r²SCAN+U+rVV10 predicts that Co(SO₄)₂ in No. 12 (remark: without LO-TO splitting) has a top zone-centre optical mode of 1314 1/cm.
Experiment gives Sc (P63/mmc) a highest zone-centre phonon of 230.5 cm⁻¹ (inelastic neutron scattering). DFT (r2SCAN) gives hcp scandium (remark: without LO-TO splitting) a top zone-centre optical mode of 189 1/cm.